First-principles data

When F<sub>6</sub>FeMo [P4/m, No. 83] is calculated with r2SCAN+U, the theoretical band gap is 1.8 eV.
When MnPtRh<sub>2</sub>Se<sub>6</sub> [R-3, No. 148] is calculated with r2SCAN+rVV10, the theoretical band gap is 0.2 eV.
When H<sub>6</sub>Na<sub>2</sub>Pd<sub>3</sub>Rb<sub>4</sub> [C2/m, No. 12] is calculated with HSE06, the theoretical band gap is 0.9 eV.
We ran r2SCANh on β-hafnium molybdate and found that its theoretical band gap is 4.2 eV.
When As<sub>2</sub>PtRb<sub>2</sub> [Cmcm, No. 63] is calculated with r2SCAN+rVV10, the theoretical band gap is 0.6 eV.
When CaHNa<sub>2</sub>Sb [P4/mmm, No. 123] is calculated with HSE06, the theoretical band gap is 1.1 eV.
When Au<sub>6</sub>La<sub>2</sub>Sb<sub>3</sub> [R-3m, No. 166] is calculated with r2SCAN, the theoretical band gap is 0.0 eV.
We ran r2SCAN+rVV10 on MnO<sub>6</sub>RuSr<sub>2</sub> [I4/m, No. 87] and found that its theoretical band gap is 0.0 eV.
When MoSi2-type Al<sub>2</sub>Fe [I4/mmm, No. 139] is calculated with HSE06, the theoretical band gap is 0.0 eV.
We ran r2SCAN+rVV10 on CdCsCuSe<sub>2</sub> [Cccm, No. 66] and found that its theoretical band gap is 1.1 eV.
When RbK2Cd3Sb3 [P-6m2] is calculated with HSEsol, the theoretical band gap is 0.7 eV.
When LiSSeY [P2<sub>1</sub>2<sub>1</sub>2<sub>1</sub>, No. 19] is calculated with HSE06, the theoretical band gap is 2.9 eV.
We ran HSE06 on Bi<sub>5</sub>La<sub>3</sub>Ti [P6<sub>3</sub>/mcm, No. 193] and found that its theoretical band gap is 0.0 eV.
We ran HSE06 on MgCr3O4 [P-43n] and found that its theoretical band gap is 3.3 eV.
We ran DD-r2SCANH with spin-orbit coupling on Rb2TaOF5 [I4] and found that its theoretical band gap is 10.4 eV.
In the lab, BiBrCdO2 (alloy, I4/mmm) shows a band gap of 2.76 eV (nanostructure, diffuse reflectance). When BiBrCdO<sub>2</sub> [I4mm, No. 107] is calculated with optB86b-vdW, the theoretical band gap is 1.2 eV.
We ran r2SCAN+D4 on C<sub>2</sub>Cl<sub>3</sub>NS<sub>2</sub> [P-1, No. 2] and found that its theoretical band gap is 1.6 eV.
When lithium cobaltate (LiCoO2) [P-1, triclinic] is calculated with HSE06, the theoretical band gap is 2.7 eV.
We ran PBE on CsTlSe2 [C2/c] and found that its theoretical band gap is 1.4 eV.
We ran DD-r2SCANH with spin-orbit coupling on BrGaTe [Pnnm, No. 58] and found that its theoretical band gap is 3.1 eV.
We ran HSE06 on Ba2TaMoO6 [P4/mmm] and found that its theoretical band gap is 2.2 eV.
When Cr2MnN [C2221] (no spin) is calculated with r2SCAN, the theoretical band gap is 0.0 eV.
When GeLi2Se4Zn (monoclinic, Pc) is measured, the band gap is 2.5 eV (approximate value). When GeLi<sub>2</sub>Se<sub>4</sub>Zn [I-4, No. 82] is calculated with r2SCAN+rVV10, the theoretical band gap is 2.3 eV.
We ran PBE0 on BaSr2F6 [P-3m1] and found that its theoretical band gap is 9.6 eV.